Calculations on PVO4 (Cmmm) with DFT-PBEsol yield a longest O bond length in the first coordination shell of 1.753 Å.
With DFT-PBE, we obtain for Hg2SSe (P3m1) (-2% biaxial strain in the (0001) plane) a strain-induced change in total energy of 5.859 meV atom⁻¹ and an average in-plane stress (σ_xx + σ_yy)/2 (tensile > 0) of -1.617 GPa.
With DFT-PBEsol, we obtain for Li2SbNbO6 (R-3) ([11-20] axis strained uniaxially by -2%) (remark: doubtful) a hole effective mass (harmonic mean over directions) of 2.095 mₑ.
With DFT-PBEsol, we obtain for WN (P6_3/mmc) a cell volume per atom of 10 Å3/atom. Experiment gives WN (P-6m2) a volume of 10.23 Å³/atom (diffraction).
Calculations on Zr5CrN6 (Pmmm) with DFT-r2SCAN yield an electronic density of states near the Fermi level (within about 0.4 eV) of 0.300 states/eV per atom, a DOS spin polarization near E_F of 8.56 % and a largest on-site spin moment of 2.954 Bohr magnetons.
Calculations on Y2Ga3Al2N7 (R3m) with PET-OMAD-S+D3(BJ) (machine-learned potential) yield an isotropic shear modulus μ (Hill approximation) of 115.2 GPa, a VRH Young's modulus of 292.1 GPa, an elastic stiffness constant C11 of 404.8 GPa, an elastic stiffness constant C12 of 146.4 GPa, an elastic stiffness constant C13 of 81.64 GPa and an elastic stiffness constant C33 of 459.5 GPa.
With DFT-PBEsol, we obtain for purple plague (AuAl2) (Fm-3m) an a-axis lattice constant of 6.000 Å, a calculated density of 7.715 g/cm³, an avg. NN distance r_NN of 2.598 Å, a shortest Au–neighbor distance in the first coordination shell of 2.598 Å and a longest Au bond length in the first coordination shell of 2.598 Å. As measured, AuAl2 (Fm-3m) has a = 5.99 Å (C1 (fluorite or antifluorite type)) and a density of 7.71 g/cm³ (fcc, X-ray density from lattice constant).
With GFN1-xTB (tight binding), we obtain for In4PAs3 (P3m1) a B_0 of 56 GPa.
Calculations on orthorhombic tridymite (SiO2) (C2221) (-2.4% uniaxial strain along [100]) with non-SCC DFTB (tight binding) yield a cell volume per atom of 13 Å3/atom. As measured, unstrained SiO2 (C2221) has a volume of 15.08 Å³/atom (diffraction).
Calculations on RuNiSi4 (R-3m) with SCAN yield an electronic density of states near the Fermi level (within about 0.2 eV) of 0.334 states/eV per atom.
With DFT-PBE, we obtain for HfTaC2 (R-3m) ([1-100] axis strained uniaxially by +0.8%) a c-axis length of 15.79 Å, a calculated density of 13.41 g/cm³, an avg. NN distance r_NN of 2.264 Å, a shortest Hf–neighbor distance in the first coordination shell of 2.306 Å, a longest Hf bond length in the first coordination shell of 2.314 Å and an average lateral strain of -0.171 %. Experimentally, unstrained Ta0.5Hf0.5C (alloy, rock salt, Fm-3m) has a density of 13.6 g/cm³ (X-ray diffraction).
Calculations on rutile GeO2 ((001) biaxial strain, ε = +2%) with DFT-PBEsol yield a strain-induced change in total energy of 7.924 meV atom⁻¹ and an average in-plane stress (σ_xx + σ_yy)/2 (tensile > 0) of 6.712 GPa.
Calculations on a sheet of MoS2 with HSE06@PBE yield an IP of 6.1 eV.
Calculations on Cd3SnTe4 (P4/mmm) with DFT-r2SCAN yield a cell volume per atom of 29 Å3/atom.
With vdW-DF-C09, we obtain for AgCuSe (P4/nmm) (remark: doubtful) an electronic density of states near the Fermi level (within about 0.2 eV) of 0.084 states/eV per atom.
With DFT-PBE, we obtain for rhombohedral BiFeO3 (R3c) (-0.75% biaxial strain in the (0001) plane) a hole effective mass (harmonic mean over directions) of 3.023 mₑ, a largest on-site spin moment of 3.693 Bohr magnetons, a strain-induced change in total energy of 1.429 meV atom⁻¹ and an average in-plane stress (σ_xx + σ_yy)/2 (tensile > 0) of -2.144 GPa. When unstrained BiFeO3 (R3c) is measured, the ordered moment is 3.75 μB (for Fe).
Calculations on GaBi (P6_3/mmc) with DFT (LDA) yield an electronic density of states near the Fermi level (within about 0.2 eV) of 0.564 states/eV per atom and an energy per atom referenced to the CsCl-type structure of -5.49 meV atom⁻¹.
Calculations on Cs2Se5 (P2_12_12_1) with DFT-r2SCAN yield a calculated energy gap of 1.3 eV.
With DFT-PBEsol, we obtain for Sn3Si3P8 (P-6) (P = 0.5 GPa) an a-axis lattice constant of 10.12 Å, a c-axis length of 3.849 Å, a calculated density of 3.346 g/cm³, an avg. NN distance r_NN of 2.329 Å, a shortest Si–neighbor distance in the first coordination shell of 2.235 Å and a longest Si bond length in the first coordination shell of 2.302 Å.
With DFT-r2SCAN, we obtain for defect chalcopyrite CdAl2S4 (I-4) ((110) biaxial strain, ε = +1.2%) a c-axis length of 10.27 Å, a calculated density of 3.031 g/cm³, an avg. NN distance r_NN of 2.302 Å, a shortest Al–neighbor distance in the first coordination shell of 2.258 Å, a longest Al bond length in the first coordination shell of 2.269 Å and a (110) out-of-plane strain of -0.802 %. Experiment gives unstrained CdAl2S4 (defect chalcopyrite, I-4) a = 5.564, c = 10.32 Å (298 K). Experiment gives unstrained CdAl2S4 (thiogallate, I-4) a density of 3.06 g/cm³.
Calculations on TiRe7 (P2/m) with DFT-r2SCAN yield an average distance from the Re site to its 8 nearest neighbors of 2.686 Å.
Calculations on Mo2NbN3 (P-6) with LDA+SOC yield a calculated energy gap of 0.0 eV.
Calculations on TaMn2 (P63/mmc) with DFT-PBEsol (remark: doubtful) yield a largest on-site spin moment of 0.209 Bohr magnetons.
Calculations on FePb2TaO6 (Fm-3m) with DFT (LDA) yield a magnetization M of 0.5 μ_B/atom.
With DFT-r2SCAN, we obtain for Ti2Ag (I4/mmm) (P = 1.5 GPa) an electronic density of states near the Fermi level (within about 0.2 eV) of 0.617 states/eV per atom and a Fermi-surface average of v_F of 3.656 10⁵ m/s.
Calculations on Al2PSb (R3m) (+0.5% biaxial strain in the (0001) plane) with GW (G0W0@PBE) yield a calculated minimum direct energy gap of 1.113 eV.
With revPBE, we obtain for LuBiAl2O6 (P4/mmm) a CBM effective mass of 0.34 mₑ.
With GW (G0W0@PBE), we obtain for AlPS4 (P-42c) (+2.4% biaxial strain in the (001) plane) a calculated minimum direct energy gap of 4.351 eV.
Calculations on BaCaNb2O6 (P4/mmm) with DFT-r2SCAN (remark: without LO-TO splitting) yield a highest Γ-point phonon frequency of 672 1/cm.
With DFT (LDA), we obtain for SnMgO2 (Cm) a CBM effective mass of 0.41 mₑ.
With DFT-PBE, we obtain for ZrSi2O6 (C2) a calculated energy gap of 5.2 eV.
Calculations on LiSbTe2 (R-3m) with HSE06@PBE yield a calculated energy gap of 1.0 eV.